First-principles data

Task: estimate the r²SCAN result for TbScSeS2 in No. 63.
Answer: mean atomic volume 21.9 Å³ per atom

Task: estimate the r2SCAN+rVV10 result for K2Lu2GeSe5 in R3m.
Answer: formation energy per atom -1.61 eV atom⁻¹

Task: estimate the HSE result for K2NiTe2 in No. 71.
Answer: calculated E_g 1.28 eV

Q: What does GGA-PBEsol give for zirconium monosilicide in No. 62?
A: The mean atomic volume is 17.3 Å³ per atom.
In the lab, ZrSi (Cmcm) shows a volume of 17.49 Å³/atom (diffraction).

Q: What does r2SCAN+rVV10 give for PtPoO4 in No. 14?
A: The D_calc is 10.93 g/cm³, the decomposition energy ΔE_d (compound minus competing phases) is 26 meV atom⁻¹ and the cohesive energy is 4.22 eV atom⁻¹.

Task: estimate the HSE result for LiY2CuSe4 in No. 6.
Answer: calculated direct gap E_g^dir 2.47 eV, D_calc 4.86 g/cm³ and decomposition energy ΔE_d (compound minus competing phases) 17 meV atom⁻¹

Task: estimate the r2SCAN+rVV10 result for antifluorite dirubidium oxide in No. 225.
Answer: mean atomic volume 25.0 Å³ per atom
Experimentally, Rb2O (Fm-3m) has a volume of 25.52 Å³/atom (diffraction).

Task: estimate the GGA-PBE result for Li2ZrTeO6 in No. 146.
Answer: D_calc 4.94 g/cm³, decomposition energy ΔE_d (compound minus competing phases) 13 meV atom⁻¹ and cohesive energy 5.14 eV atom⁻¹

Task: estimate the r2SCAN+rVV10 result for InSnTe in P-3m1.
Answer: D_calc 5.57 g/cm³, decomposition energy ΔE_d (compound minus competing phases) 16 meV atom⁻¹ and cohesive energy 3.12 eV atom⁻¹

Q: What does r²SCAN give for K2BC3N3 in No. 189?
A: The D_calc is 1.72 g/cm³, the decomposition energy ΔE_d (compound minus competing phases) is 371 meV atom⁻¹ and the cohesive energy is 5.28 eV atom⁻¹.
When K2BC3N3 (orthorhombic) is measured, the density is 1.749 g/cm³ (150 K, calculated from X-ray cell).

Q: What does r²SCAN give for Re2OsAl4Si2 in No. 123?
A: The D_calc is 9.85 g/cm³ and the cohesive energy is 5.75 eV atom⁻¹.

Q: What does r²SCAN give for AgTiF5 in No. 74?
A: The mean atomic volume is 17.2 Å³ per atom.

Q: What does HSE give for LuAgF4 in No. 140?
A: The calculated direct gap E_g^dir is 4.51 eV.

Q: What does r²SCAN give for potassium germanium fluoride in No. 186?
A: The D_calc is 3.38 g/cm³, the decomposition energy ΔE_d (compound minus competing phases) is -64 meV atom⁻¹ and the cohesive energy is 4.20 eV atom⁻¹.
In the lab, K2GeF6 (hexagonal) shows a density of 3.32 g/cm³.

Task: estimate the PBEsol+DMFT at 1200 K result for La2MgVO6 in P21/c (double counting: following, kelvin: 1200).
Answer: minimum of the magnetic-ion character at the VBM and at the CBM (DMFT, 0 if gapless or if the gap is set by a wide band) 78 %

Q: What does r²SCAN give for Sr2BC2N2(CN) in No. 1?
A: The formation energy per atom is -0.43 eV atom⁻¹.